{"formula": "TlBi2", "sg": "P6/mmm", "case": "(11-20) surface, 14.4 Å film", "measured": "bulk TlBi2 (P6/mmm): band gap 0 eV (a metal, no gap)", "xc": "DFT (r2SCAN)", "theoretical energy gap [eV]": 0.00}
{"formula": "PbBr2", "sg": "Cmce", "measured": "PbBr2 (Pnma): optical gap 3.97 eV (8 K, polarized reflectance)", "xc": "r²SCAN+rVV10", "remark": "doubtful: a label or description may not fit the structure that was computed", "theoretical energy gap [eV]": 2.86}
{"formula": "ordered MgS0.5Se0.5", "sg": "P3m1", "case": "(11-20) face, 10.4 Å thick layer", "xc": "DFT (PBE)", "theoretical energy gap [eV]": 3.02}
{"formula": "alpha-quartz SiO2", "sg": "P3_221", "measured": "band gap 9.0 eV (quartz, approximate)", "xc": "HSE06@PBE", "theoretical energy gap [eV]": 7.69}
{"formula": "ZrSn2S6", "sg": "C2/m", "case": "sheet, 2 layers", "xc": "DFT (LDA)", "theoretical energy gap [eV]": 0.79}
{"formula": "tetragonal InTlTe2", "sg": "I4/mcm", "case": "(1 0 1) face, 10.9 Å thick layer", "measured": "bulk InTlTe2 (I4/mcm): band gap 0.86 eV (indirect)", "xc": "DFT (LDA)", "theoretical energy gap [eV]": 0.77}
{"formula": "ordered Si0.5Ge0.5", "sg": "C2/c", "case": "(0 0 1) face, 9.6 Å layer with hydrogen surface passivation", "measured": "Si0.5Ge0.5 (alloy, amorphous): optical gap 1.45 eV (film, hydrogenated a-Si,Ge:H, about 50 at.% Ge, glow discharge, Tauc plot)", "xc": "DFT (r2SCAN)", "theoretical energy gap [eV]": 0.68}
{"formula": "Ga3PAsSb", "sg": "Imm2", "case": "(0 1 0) face, 6.1 Å thick layer", "xc": "WC", "theoretical energy gap [eV]": 0.00}
{"formula": "NbCoO4", "sg": "C2/m", "xc": "DFT (PBEsol)", "remark": "doubtful", "theoretical energy gap [eV]": 0.37}
{"formula": "SnO", "sg": "Pmn2_1", "case": "2D form, 4L", "measured": "SnO (P4/nmm): optical gap 4.2 eV (nanostructure, 1 layer, electron energy-loss onset)", "xc": "DFT (r2SCAN)", "theoretical energy gap [eV]": 1.96}
{"formula": "NbVSe4", "sg": "P2_1/c", "xc": "hybrid DFT (HSE06)", "theoretical energy gap [eV]": 0.00}
{"formula": "ilmenite NiTiO3", "sg": "R-3", "case": "(0001) surface, 9.0 Å film", "xc": "DFT (PBEsol)", "theoretical energy gap [eV]": 0.00}
{"formula": "NbW3S4Se4", "case": "sheet", "xc": "DFT (PBEsol)", "theoretical energy gap [eV]": 0.00}
{"formula": "B20 RuSi", "measured": "band gap 0.26 eV (electrical transport)", "xc": "hybrid DFT (HSE06)", "remark": "doubtful: the step to a band edge, which was taken from another method's bands, may not hold here", "theoretical energy gap [eV]": 0.67}
{"formula": "Al3Cu", "sg": "C2/m", "case": "(0 1 0) face, 8.3 Å thick layer", "xc": "DFT (PBEsol)", "theoretical energy gap [eV]": 0.00}
{"formula": "GaN", "case": "(110) film, about 8 Å thick", "xc": "DFT (r2SCAN)", "theoretical energy gap [eV]": 2.11}
{"formula": "Sb2Se3", "sg": "Pnma", "measured": "band gap 1.2 eV (orthorhombic)", "xc": "HSE06@PBE", "theoretical energy gap [eV]": 1.25}
{"formula": "AlY3N4", "sg": "R-3m", "case": "(11-20) face, 5.0 Å thick layer", "xc": "HSEsol", "theoretical energy gap [eV]": 0.90}
{"formula": "Ce2TeI2", "sg": "R-3m", "case": "2D form, 2L", "xc": "PBE+D3(BJ)", "theoretical energy gap [eV]": 0.00}
{"formula": "BiYCl6", "sg": "P4/mmm", "xc": "DFT (PBEsol)", "theoretical energy gap [eV]": 2.46}
{"formula": "AlNi2Ti", "sg": "Fm-3m", "case": "(1 1 0) face, 8.3 Å thick layer", "measured": "bulk AlNi2Ti (Heusler, Fm-3m): band gap 0 eV (a metal, no gap)", "xc": "DFT (r2SCAN)", "theoretical energy gap [eV]": 0.00}
{"formula": "PbSn2Si", "sg": "P2_1/m", "case": "(0 1 0) face, 4.4 Å thick layer", "xc": "DFT (r2SCAN)", "theoretical energy gap [eV]": 0.00}
{"formula": "Y2Al3In3N8", "sg": "Cmm2", "xc": "DFT (LDA)", "theoretical energy gap [eV]": 1.06}
{"formula": "Pd", "case": "film, in (10-10) orientation,, thickness of about 9 Å, with substitution of the outermost Pd by Ni", "xc": "DFT (LDA)", "theoretical energy gap [eV]": 0.00}
{"formula": "NbYO4", "sg": "P2/c", "case": "(0 0 1) face, 7.9 Å thick layer", "measured": "bulk NbYO4 (C2/c): band gap 4.4 eV (transmittance)", "xc": "HSE06@PBE", "theoretical energy gap [eV]": 5.60}
{"formula": "β-Si3N4", "measured": "Si3N4 (amorphous): band gap 5.0 eV (298 K)", "xc": "PBEsol+D3", "theoretical energy gap [eV]": 4.00}
{"formula": "B20 FeSi", "case": "(0 0 1) face, 11.2 Å thick layer", "measured": "bulk FeSi (cubic B20, P213): band gap 0.07 eV (single crystal, infrared reflectivity)", "xc": "DFT (LDA)", "remark": "doubtful", "theoretical energy gap [eV]": 0.00}
{"formula": "AlInO3", "sg": "R3c", "xc": "DFT (PBEsol)", "theoretical energy gap [eV]": 2.22}
{"formula": "Cd3SSeTe", "sg": "Imm2", "case": "(0 1 0) face, 4.4 Å thick layer", "xc": "GLLB-SC", "theoretical energy gap [eV]": 2.92}
{"formula": "ordered Hf0.5Ti0.5S2", "sg": "P2/m", "case": "2D form, 1L nanosheet", "xc": "PBE+D3(BJ)", "theoretical energy gap [eV]": 0.38}
{"formula": "ordered ZnSe0.25S0.75", "sg": "P-43m", "xc": "DFT (LDA)", "theoretical energy gap [eV]": 1.72}
{"formula": "GeSc2SeTe3", "sg": "Imm2", "xc": "r²SCAN+rVV10", "theoretical energy gap [eV]": 0.42}